Compound  Symmetry  Case  Functional  Result  experiment
sodium metaborate  P21/c  -  r2SCAN+rVV10  compression modulus 68 GPa  -
NaRu(PO4)2  C2/m  -  r2SCAN  maximum on-site magnetic moment 1.46 μB; μ_0M_s 0.00 T; energetic preference for ferromagnetism over the lowest-lying alternative ordering -59 meV per magnetic atom  -
thallium gold iodide TlAu3I4  P-1  -  r2SCAN  V/N 36 Å³/atom  -
hübnerite (manganese tungstate)  -  -  HSE06  V/N 12 Å³/atom  volume 11.50 Å³/atom (diffraction)
VSeCl  P-3m1  -  r2SCAN+rVV10  formation enthalpy -1.2 eV per atom  -
Mn2SiP3  Imm2  -  r2SCAN  theoretical density 3.26 g/cm3; E_coh 3.88 eV per atom; electronic density of states at the Fermi level N(EF) 0.137 per eV per atom  -
intermetallic Cs2AuBi  P-3m1  -  r2SCAN+rVV10  theoretical density 5.93 g/cm3; formation energy with respect to competing phases 152 meV atom⁻¹; E_coh 2.35 eV per atom; electronic density of states at the Fermi level N(EF) 0.83 per eV per atom  -
GdLuPd2  Fm-3m  -  r2SCAN  compression modulus 100 GPa  -
barium bismuth manganese oxide Ba2BiMnO6  Fm-3m  -  r2SCAN  magnetization M 0.0 μ_B/atom  -
U2O3  P-3m1  -  r2SCAN  magnetization M 0.0 μ_B/atom  -
Na2FeO3  Cc  -  r2SCAN  formation enthalpy -1.6 eV per atom  -
cesium silver fluoride Cs10Ag5F16  I4/m  -  r2SCAN  calculated bandgap energy 0.7 eV  -
barium platinum silicide BaPtSi3  I4mm  -  r2SCAN  magnetization M 0.0 μ_B/atom  -
MoP2O7  C2  -  r2SCAN+U  modulus of rigidity 50 GPa; Young's modulus of elasticity 134 GPa  -
cesium sodium bismuth fluoride CsNaBiF7  R3m  -  HSEsol  V/N 17 Å³/atom  -
NbSe2Br2  C2/m  -  HSE06  calculated minimum direct energy gap 1.78 eV  -
intermetallic LiNbRuIn  F-43m  -  r2SCAN  theoretical density 8.27 g/cm3; formation energy with respect to competing phases 128 meV atom⁻¹; E_coh 4.39 eV per atom; electronic density of states at the Fermi level N(EF) 0.85 per eV per atom  -
Na4CuO4  Cmcm  -  r2SCAN+rVV10  V/N 14 Å³/atom  -
intermetallic FeCoAl2  Fm-3m  spin polarisation off  r2SCAN  theoretical density 6.17 g/cm3; E_coh 4.47 eV per atom; electronic density of states at the Fermi level N(EF) 0.54 per eV per atom  -
Na5AgO4  Cmcm  -  PBE  V/N 16 Å³/atom  -
Ti2CAs  P63/mmc  -  r2SCAN  theoretical density 5.72 g/cm3; formation energy with respect to competing phases 10 meV atom⁻¹; E_coh 5.97 eV per atom; electronic density of states at the Fermi level N(EF) 0.64 per eV per atom  -
Cs2RbCaF5  Pmm2  -  r2SCAN  formation enthalpy -3.3 eV per atom  -
Mg2FeH6  Fm-3m  -  r2SCAN  theoretical density 2.85 g/cm3; formation energy with respect to competing phases -132 meV atom⁻¹; E_coh 2.78 eV per atom  density 2.72 g/cm³
silver tetrachloroaluminate  I-4  -  DD-r2SCANH with spin-orbit coupling  calculated bandgap energy 7.1 eV  -